DFT results

According to GFN1-xTB (tight binding), zirconium(IV) sulfide [P2₁/c] (remark: doubtful) has an electron effective mass of 3.21 mₑ.
According to PW91, HfGeO4 [Cmmm] has an electron effective mass of 0.34 mₑ.
At the GGA-PBE level, MgZnO2 [P3m1] shows an electron effective mass of 0.28 mₑ.
According to GGA-PBEsol, CaSb₂TiS₆ [R3] has an electron effective mass of 1.46 mₑ.
According to revPBE+D3, RbKBrI [P4/mmm] (+1.2% biaxial strain in the (001) plane) has an electron effective mass of 0.40 mₑ.
According to DFT-LDA, Hf₂ZrTiO₈ [P-42m] (remark: doubtful) has an electron effective mass of 1.89 mₑ.
In the lab, InP (P63mc) shows an electron mass of 0.078 m_e (nanostructure, along c, magneto-photoluminescence up to 29 T). At the GGA-PBE level, wurtzite indium(III) phosphide [P6₃mc] (ε_[0001] = +1.5%, uniaxial) shows an electron effective mass of 0.04 mₑ.
According to GGA-PBEsol, NaCrTeS4 [P2/m] (remark: doubtful) has an electron effective mass of 0.38 mₑ.
According to r2SCAN+rVV10, Li₄HfCO₆ [C2] has an electron effective mass of 1.51 mₑ.
According to rev-vdW-DF2, palladium thiophosphate [P-3m1] (ε_[1-100] = +1.5%, uniaxial) has an electron effective mass of 1.01 mₑ.
At the GGA-PBE level, Li2TaNbO6 [R-3] (+4.5% biaxial strain in the (0001) plane, other dimensions held) (remark: doubtful) shows an electron effective mass of 0.57 mₑ.
At the r2SCAN+rVV10 level, ZrSnS₄ [I-4] shows an electron effective mass of 0.65 mₑ.
At the r2SCAN meta-GGA level, ordered Ga₀.₅Al₀.₅As [P3m1] (lattice parameters set to GaAlP₂ values) shows an electron effective mass of 0.33 mₑ.
According to GGA-PBE, Sn2Ge2SeTe3 [Cm] (+0.75% uniaxial strain along [001]) (remark: doubtful: the gap is so narrow that the bands may be inverted) has an electron effective mass of 0.18 mₑ.
At the GLLB-SC level, ScIn₂GaN₄ [P3m1] (+2.4% biaxial strain in (0001), no Poisson relaxation) shows an electron effective mass of 0.16 mₑ.
At the GGA-PBEsol level, lead fluosilicate [R-3] (-1% biaxial strain parallel to (10-10)) shows an electron effective mass of 0.87 mₑ.